First-principles data

formula; symmetry; case; method; remark; result; measured
ullmannite-type PdSbSe; -; Br_Se center, 1 in 8; PW91; -; average DOS within approximately ±0.4 eV of the Fermi level 0.361 states/eV per atom; -
Mn2CrO6; -; two-dimensional structure; PBE; -; "lattice parameter a 5.019 Å; average nearest-neighbour interatomic distance 1.924 Å; thickness d from the bottommost to the topmost atom 1.909 Å; mean interatomic distance between manganese and its 6 nearest neighbouring atoms 1.923 Å"; -
NaPF6; Fm-3m; (001) face, 7.8 Å film; PBE0@PBE; -; calculated direct gap Eg,dir 10.31 eV; -
Pt4Te7S; P3; Bi_Te center (site 2 of 3), 1 in 21; rVV10; -; substitution energy E_sub -0.1 eV; -
ReMoS2Te2; Imm2; I_S center (next to 2 Mo and 1 Re), 1 in 8; r2SCAN; -; average DOS within approximately ±0.4 eV of the Fermi level 0.380 states/eV per atom; -
MgSiO3; R3c; (11-20) surface, 9.8 Å film; HSE06@PBE; -; calculated direct gap Eg,dir 5.248 eV; bulk MgSiO3 (enstatite, Pbca): band gap = 8.8 eV (300 K, normal-incidence specular reflectance)
PtRuO4; Cmmm; (100) face, 6.4 Å film; PBE; -; work function φ 6.3 eV; -
Al2GaIn2As5; R3m; -; MACE-MPA-0 (machine-learned potential); -; elastic stiffness constant C44 22.05 GPa; -
AlGaAs2; Cm; Si_Ga center (site 2 of 2), 1 in 9; r2SCAN; -; substitution energy E_sub 1.9 eV; -
InMo3Se3; P63/m; (0001) face, 4.5 Å film; MACE-MPA-0 (machine-learned potential); -; specific surface energy 0.7 J m-2; -
Pd4MnMgLi2; R-3m; In_Pd center (next to 4 Li, 1 Mg, 3 Mn and 6 Pd), 6.25% In; PBEsol; -; "lattice parameter a 4.303 Å; lattice parameter c 21.15 Å; average distance from the impurity site to the 14 nearest atoms 2.843 Å; atomic volume change ΔΩ/Ω0 1.841 %"; -
Ni; Fm-3m; -; WC; -; "average DOS within approximately ±0.4 eV of the Fermi level 1.565 states/eV per atom; spin polarization near the Fermi level -66.90 %; largest single-site spin moment (m_max) 0.672 Bohr magnetons"; ordered moment = 0.62 μB (for Ni, neutron scattering)
TiZrHf2O8; Pm; V_O[0] center (next to 2 Hf and 1 Ti), 24-atom cell; RPBE; -; "calculated width of the largest electronic gap close to EF 2.628 eV; calculated HOMO-LUMO energy gap ΔEHL 0.508 eV"; -
hcp Al; P63/mmc; (11-20) surface, 21.5 Å film; PBE; -; calculated energy band gap 0.0 eV; bulk Al (Fm-3m): band gap = 0 eV (a metal, no gap)
Al2Y5LaO12; Cm; -; SevenNet-0 (machine-learned potential); -; "transverse sound velocity vt of the polycrystalline aggregate 3.322 km/s; ΘD (elastic) 461.6 K"; -
SnSiC2; P63mc; (10-10) face, 14.5 Å film; r2SCAN; doubtful: it includes the strain energy of another functional's geometry; specific surface energy 1.8 J m-2; -
IrLiCs2C6N6; Fm-3m; V_N[0] center, 32-atom cell; HSE06; -; "total spin magnetic moment of the cell 1 Bohr magnetons; largest single-site spin moment (m_max) 0.446 Bohr magnetons"; -
PdSb2; Pa-3; (001) surface, 13.1 Å film; PBE; -; specific surface energy 0.5 J m-2; -
In2PAs; I-42d; (110) face, 6.3 Å film; PBEsol; -; ionization potential 5.1 eV; -
Pd4Se; P-421c; (001) face, 5.6 Å film; PBEsol; -; work function φ 5.0 eV; -
α-AlRbF4; P4/mbm; (100) face, 5.2 Å film; r2SCAN; -; electron affinity 1.2 eV; -
cubic GaP; -; V_Ga[0] center, 32-atom cell, Ga-rich; PBE; -; defect formation enthalpy ΔHf 4.4 eV; -
ZnHgS2; P3m1; (11-20) face, 7.9 Å film; PBEsol; -; electron affinity 4.4 eV; -
zinc-blende NbN; -; (110) face, 16.8 Å film; PBE; -; average DOS within approximately ±0.2 eV of the Fermi level 0.469 states/eV per atom; -